Calculated properties

Compound & Space group & Case & Functional & Remark & Result & lab value \\
\hline
Sr$_2$CrNbO$_6$ & C2/m & - & DFT-PBEsol & not the ground state & lowest optical-branch frequency at the BZ center (negative for an imaginary mode) 30.34 cm⁻¹ & - \\
zinc oxide & P3m1 & +1.2% biaxial strain in the (0001) plane & hybrid DFT (HSE06) & - & length of lattice vector a 3.277 Å; c-axis lattice parameter 13.01 Å; ρ 5.584 g/cc; average distance from each atom to its closest neighbor 1.987 Å; shortest Zn–neighbor distance in the first coordination shell 1.983 Å; maximum distance from Zn to its first-shell neighbors 1.990 Å & unstrained ZnO (phase not stated): density 5606 kg/m³ (hexagonal) \\
Ta$_2$Au & Fmmm & - & PET-OMat-S (machine-learned potential) & - & enthalpy of formation -0.11 eV per atom & - \\
BiInSb$_2$Te$_6$ & Cm & - & r²SCAN+rVV10 & - & computed band gap 0.35 eV & - \\
LaRhNiGa$_2$ & I-4m2 & - & LDA (VWN) & - & electronic density of states near the Fermi level (within about 0.2 eV) 0.740 states/eV per atom & - \\
Cs2GeCl5Br & I4mm & +1.6% uniaxial strain along [110] & DFT (r2SCAN) & without LO-TO splitting & highest optical phonon frequency at Γ 298 cm⁻¹ & - \\
ordered AuIn$_{0.5}$Ga$_{0.5}$Te$_2$ & I-42m & - & hybrid DFT (HSE06) & - & volume per atom 31.6 Å^3/atom & - \\
CsTl$_2$NbTe$_4$ & I-42m & - & DFT (r2SCAN) & - & length of lattice vector a 8.382 Å; c-axis lattice parameter 9.278 Å; ρ 5.834 g/cc; average distance from each atom to its closest neighbor 2.968 Å; average distance between Tl and its 4 nearest neighbours 3.381 Å & - \\
M-fergusonite lutetium niobate & - & +0.8% uniaxial strain along [100] & DFT (r2SCAN) & - & length of lattice vector a 7.070 Å; lattice parameter b 10.82 Å; c-axis lattice parameter 5.068 Å; ρ 7.731 g/cc; average distance from each atom to its closest neighbor 1.945 Å; shortest Lu–neighbor distance in the first coordination shell 2.278 Å & LuNbO4 (C2/c): a = 6.981, b = 10.827, c = 5.041 Å (single crystal, single-crystal X-ray diffraction, on the paper's own axes) \\
PbIn2S2Te2 & R3m & - & r²SCAN+rVV10 & - & enthalpy of formation -0.51 eV per atom & - \\
K$_2$TiH$_5$ & P4/mmm & - & hybrid DFT (HSE06) & doubtful: the run may have ended in a false, metastable or unconverged electronic or spin state & computed band gap 0.00 eV & - \\
ordered Ta$_{0.5}$Nb$_{0.5}$W$_4$Mo & P-1 & - & hybrid DFT (HSE06) & - & computed band gap 0.00 eV & - \\
Sc$_2$RhPd & Fm-3m & - & DFT (r2SCAN) & - & lowest optical-branch frequency at the BZ center (negative for an imaginary mode) 110.3 cm⁻¹; EPC constant λ 0.212; mean free path l$_e$ of conduction electrons at 300 K 14.47 nm & - \\
InGaSc$_4$N$_6$ & Cm & - & PET-OMat-S (machine-learned potential) & - & lowest optical-branch frequency at the BZ center (negative for an imaginary mode) 110.3 cm⁻¹ & - \\
Ga$_4$BAs$_5$ & I-4m2 & - & DFT (LDA) & doubtful: it includes the strain energy of another functional's geometry & enthalpy of formation -0.14 eV per atom & - \\
Sr$_2$PdPt & R3m & - & vdW-DF-cx & - & electronic density of states near the Fermi level (within about 0.2 eV) 0.716 states/eV per atom; average v$_F$ 2.299 10⁵ m/s & - \\
LaSe2 & C2/m & - & DFT-PBEsol & - & computed direct band gap 1.642 eV & - \\
Hf$_2$RhGa & P4/mmm & - & DFT-PBEsol & - & enthalpy of formation -0.59 eV per atom & - \\
NaTe & C2/m & - & rSCAN & doubtful: the cell isn't fully relaxed & computed direct band gap 0.792 eV & - \\
ScRhNiCu & F-43m & - & hybrid DFT (HSE06) & - & single-crystal elastic constant C44 77.38 GPa; ν$_H$ 0.356 & - \\
SnGe5Se5Te & P3m1 & at 0.5 GPa & LDA+SOC & - & volume per atom 22.7 Å^3/atom & - \\
Heusler LiRh$_2$Si & - & - & AM05 & - & electronic density of states near the Fermi level (within about 0.2 eV) 0.235 states/eV per atom; average v$_F$ 9.110 10⁵ m/s & - \\
Rb2Au2Se3S & Amm2 & - & DFT-PBEsol & - & volume per atom 28.2 Å^3/atom & - \\
KCdSbCl$_6$ & P312 & -3% biaxial strain in the (0001) plane, other dimensions held & DFT (r2SCAN) & - & lowest optical-branch frequency at the BZ center (negative for an imaginary mode) 22.72 cm⁻¹; average high-frequency dielectric constant 3.197; isotropically averaged refractive index n(λ → ∞) 1.788; birefringence (n$_e$ − n$_o$) -0.143 & - \\
NaSrAs & F-43m & - & TM & - & m$_e$* 0.19 mₑ & - \\
Pd$_2$CuGa & P4/mmm & - & HSE12s & - & volume per atom 13.9 Å^3/atom & - \\
Mg$_2$Zn$_2$HfSnO$_8$ & C2/m & - & SevenNet-l3i5 (machine-learned potential) & - & Voigt–Reuss–Hill shear modulus 63.63 GPa; Hill-averaged Young's modulus 165.1 GPa; ν$_H$ 0.297; polycrystalline P-wave velocity 6.070 km s⁻¹; polycrystalline transverse sound velocity 3.260 km s⁻¹; Debye temperature (elastic) 473.7 K & - \\
monoclinic aluminum niobate & - & - & HSE06+BSE & - & ground-state direct-exciton binding energy 1.082 eV; energy of the first bright exciton 4.440 eV; real part of the complex refractive index at 589 nm with excitonic effects 2.083 & - \\
MgAs$_2$ & I4$_1$22 & at 4 GPa & DD-RSH-CAM & - & computed band gap 1.47 eV & - \\
molybdenum trisulfide & Imma & +2% biaxial strain in the (001) plane, other dimensions held & r²SCAN+SOC & - & electronic density of states near the Fermi level (within about 0.2 eV) 0.652 states/eV per atom; strain-induced change in total energy 11.89 meV atom⁻¹; mean biaxial stress (tension positive) 4.800 GPa & - \\
ordered Sc$_{0.5}$In$_{0.25}$Al$_{0.25}$N & R-3m & - & DFT (LDA) & doubtful: it includes the strain energy of another functional's geometry & enthalpy of formation -1.69 eV per atom & - \\
KLiO & Cmce & +0.75% shear strain between [100] and [010] & evGW0@r²SCAN & - & computed direct band gap 5.070 eV & - \\